orthorhombic PtSi (Pnma) | r²SCAN | bulk modulus K 188 GPa
SnGeTe2 (Pm) | r2SCAN+rVV10 | bulk modulus K 35 GPa
MgMn2SnO6 (R3) | r²SCAN | bulk modulus K 173 GPa
Cu2Ga2SeS3 (C2) | r²SCAN | bulk modulus K 82 GPa
Y7Ga2Te2 (Imm2) | r2SCAN+rVV10 | bulk modulus K 63 GPa
Y2Au2In (P4/mbm) | r²SCAN | bulk modulus K 89 GPa
perovskite-type ScRh3B | r²SCAN | bulk modulus K 214 GPa
CaCuCd2 (Cmcm) | r²SCAN | bulk modulus K 55 GPa
UHf3N4 (R-3m) | r²SCAN | bulk modulus K 253 GPa
Zr3Ni4As4 (Immm) | r²SCAN | bulk modulus K 160 GPa
Zr3Tc2Zn (P-3m1) | r²SCAN | bulk modulus K 157 GPa
La2Sn2O7 (P21/c) | r²SCAN | bulk modulus K 51 GPa [measured: La2Sn2O7 (Fd-3m): bulk modulus = 183 GPa (powder, synchrotron XRD in diamond anvil cell)]
Dy2Pd2Ga (Immm) | r²SCAN | bulk modulus K 104 GPa
In3AsP2 (Cc) | r2SCAN+rVV10 | bulk modulus K 67 GPa
Mn3FeS6 (R-3) | r²SCAN | bulk modulus K 55 GPa
CdSiSb2 (I-42d) | r2SCAN+rVV10 | bulk modulus K 54 GPa
CdRuO4 (P2/c) | r²SCAN | bulk modulus K 130 GPa
rock-salt VC (Fm-3m) | r²SCAN | bulk modulus K 323 GPa
Sc3MgRh4 (Im-3m) | r²SCAN | bulk modulus K 145 GPa
FeCoGa (P-3m1) | r²SCAN | bulk modulus K 156 GPa
wittichenite-type Cu3SbS3 | r²SCAN | bulk modulus K 46 GPa
cubic Laves phase HfW2 | r²SCAN | bulk modulus K 231 GPa
TaV2C (I4/mmm) | r²SCAN | bulk modulus K 250 GPa
Ru2SeS3 (P21) | r2SCAN+rVV10 | bulk modulus K 178 GPa